First-principles data

Nb2NiRu (P4/mmm), superlattice with a 1 + 1 repeat by PBEsol -> volume per atom 14.6 Å³/atom
SrCaMgGa7 (Pmm2), superlattice with a 1 + 1 repeat by PBEsol -> volume per atom 20.8 Å³/atom
BaNiSn (C2/m) by SevenNet-0 (machine-learned potential) -> volume per atom 28.3 Å³/atom
HgCu2SbS4 (I-42m) by PBEsol -> volume per atom 21.5 Å³/atom
ordered Hf0.5Zr0.5B2 (P6/mmm), superlattice with a 1 + 1 repeat by HSE06 -> volume per atom 10.0 Å³/atom
CaMgPN3 (Cm), 2 + 2 superlattice by PBEsol -> volume per atom 12.3 Å³/atom
Ti2Fe2Ir2AlGa (P-4m2), 2 + 2 superlattice by PET-OMat-S (machine-learned potential) -> volume per atom 13.4 Å³/atom
ordered Zr0.5Ti0.5SeHBr (R3m), superlattice with a 1 + 1 repeat by rev-vdW-DF2 -> volume per atom 17.9 Å³/atom
Mg4NiPdAl2 (P-6m2), 1 + 1 superlattice by EAM (force field) -> volume per atom 19.5 Å³/atom
In2Al2PNSb2 (Pmm2), 1 + 1 superlattice by PET-OMat-S (machine-learned potential) -> volume per atom 24.4 Å³/atom
MnCo (Cmcm) by PBEsol -> volume per atom 10.1 Å³/atom
AgGa2S3Br (Cm) by PET-OMAD-S (machine-learned potential) -> volume per atom 23.2 Å³/atom
CsKRbAu3As2 (R-3m), superlattice with a 2 + 2 repeat by PBEsol -> volume per atom 28.9 Å³/atom
PdAl (Pnma) by PBEsol (remark: doubtful: it relaxed to a cell whose proportions differ from the given one's by over 8%) -> volume per atom 14.6 Å³/atom
LuTi2Ir2 (I4/mmm) by MACE-MPA-0 (machine-learned potential) -> volume per atom 19.0 Å³/atom
LuScMn2Ru2Si2Ge2 (C222), superlattice with a 1 + 1 repeat by PBEsol -> volume per atom 15.7 Å³/atom
CaHfSb2 (R-3m) by PET-OMat-S (machine-learned potential) -> volume per atom 28.1 Å³/atom
ordered PbSe0.5S0.5 (P-3m1), superlattice with a 3 + 3 repeat by PBEsol -> volume per atom 26.9 Å³/atom
ordered Ta0.5Nb0.5Al3 (P4/nmm), superlattice with a 2 + 2 repeat by MS-PBEl -> volume per atom 15.9 Å³/atom
TiNbC (P-3m1), 4 + 4 superlattice by r²SCAN -> volume per atom 13.7 Å³/atom
TiAlB4 (P6/mmm), superlattice with a 1 + 1 repeat by AM05 -> volume per atom 8.4 Å³/atom
Hf2WAl2Ga (C2/m) by PET-OMat-S (machine-learned potential) -> volume per atom 17.5 Å³/atom
C54 titanium disilicide by SOGGA -> volume per atom 13.6 Å³/atom [experimental value: volume = 14.14 Å³/atom (diffraction)]
MnCoPtGa (F-43m) by PET-OMat-S (machine-learned potential) -> volume per atom 13.5 Å³/atom